formula, space group, system, functional, remark, result, measured
5H-CaAlSi, -, "Sn substituting for Si (site 3 of 3), substitution level 1/20", PBEsol, -, density of states within about 0.4 eV of the Fermi level 0.327 states/eV per atom, -
YScHf2P4, P2/m, "As substituting for P (next to 3 Hf, 1 Sc and 2 Y), substitution level 1/16", r2SCAN, -, lattice constant a 6.543 Å; lattice constant b 3.785 Å; lattice constant c 6.601 Å; mean distance from the doped site to its 6 nearest neighbours 2.733 Å; change in volume per atom 0.588 %, -
TiIn7As5Sb3, Cm, closely spaced dopants, HISS, -, theoretical widest gap near the Fermi level 0.512 eV; theoretical gap between filled and empty levels 0.512 eV; net spin moment of the cell 2 μB; largest spin moment on one atom 0.959 μB, -
dimagnesium tricarbide(100) slab, C2/m, slab thickness = 14.0 Å, r2SCAN+D3(BJ), doubtful: it includes the strain energy of another functional's geometry, surface energy 2.1 J/m2, -
Ca5Zn4Ge, -, "(110) film, about 10 Å thick (on the ordered crystal's own axes), with Sr for the outermost Ca", mBEEF, -, work function 2.8 eV, -
RhAg2F8(100) slab, C2/m, slab thickness = 14.5 Å, PBEsol, -, surface energy 0.2 J/m2, -
Co7Ni5, Pmm2, -, r2SCAN, -, lattice constant a 2.460 Å; lattice constant b 7.410 Å; lattice constant c 6.989 Å, -
Hf3ZrC2N2, C2/m, "(010) surface, 6.5 Å film", r2SCAN+SOC, -, work function 3.3 eV, -
NaTaN2, I-42d, -, PBEsol, -, shear modulus (Hill average) 35.64 GPa; Young's modulus (Hill average) 91.14 GPa; elastic constant C11 119.3 GPa; elastic constant C12 33.29 GPa; elastic constant C13 54.90 GPa, -
1T-tantalum(IV) telluride, P-3m1, "nanosheet, 1 layer thick", rVV10, -, work function 4.5 eV, -
ordered HfS1.5Se0.5, P-3m1, "nanosheet, 2L", LDA, -, electron affinity 5.6 eV, -
Tl4PbTe3, I4/mcm, -, vdW-DF-C09, -, theoretical gap between filled and empty levels 0.071 eV, -
ScAsSe, I4/mmm, "neutral As vacancy, 30-atom cell, from the pure elements", mBEEF, doubtful: it includes the strain energy of another functional's geometry, formation energy 0.7 eV, -
Y2Sb(100) slab, I4/mmm, slab thickness = 6.6 Å, r2SCAN, -, density of states within about 0.2 eV of the Fermi level 1.150 states/eV per atom, -
Sr2Sc2O5(110) slab, C2/m, slab thickness = 7.7 Å, HSE06, -, electron affinity 0.8 eV, -
TiAgZn6, P4/mmm, "Al substituting for Zn (next to 2 Ag, 2 Ti and 8 Zn), substitution level 1/24", r2SCAN, -, substitution energy 0.0 eV, -
Co2RhPd12, C2/m, -, r2SCAN+rVV10, "doubtful: the cells may be in different spin or electronic states, so their differences needn't come from the stated change", net magnetic moment 0.6 μB/atom, -
lithium niobite (LiNbO2), -, "Mg substituting for Li, substitution level 1/8", HSE06, -, theoretical widest gap near the Fermi level 2.339 eV; theoretical gap between filled and empty levels 0.000 eV, -
Ti3ZnN, Cmcm, "P substituting for N, substitution level 1/6", MS1, doubtful: it includes the strain energy of another functional's geometry, substitution energy 2.6 eV, -
Ni3Au2CuSn6(10-10) slab, P-31m, slab thickness = 18.3 Å, r2SCAN+rVV10, -, surface energy 1.3 J/m2, -
MgIrP, Pnma, "neutral H interstitial defect, 24-site supercell, all Δμ = 0 relative to the elemental phases", PET-OMat-S (machine-learned potential), -, formation energy 0.7 eV, -
hexagonal InGaO3, P63/mmc, "Te substituting for Ga, 25% Te", HSE06, -, theoretical widest gap near the Fermi level 1.572 eV; theoretical gap between filled and empty levels 0.000 eV, "undoped InGaO3 (β-Ga2O3 type, C2/m): band gap = 3.3 eV (approximate)"
In2Sb4Te9, Cm, "sheet, 2 layers", vdW-DF, -, hole mass (harmonic mean over directions) 0.398 m_e, -
SrPo, Fm-3m, -, r2SCAN, -, lattice constant a 6.857 Å; density 6.110 g/cm³; mean distance to the nearest neighbour 3.429 Å; mean distance from Po to its 6 nearest neighbours 3.429 Å, "a = 6.796 Å, density = 6.3 g/cm³ (halite type)"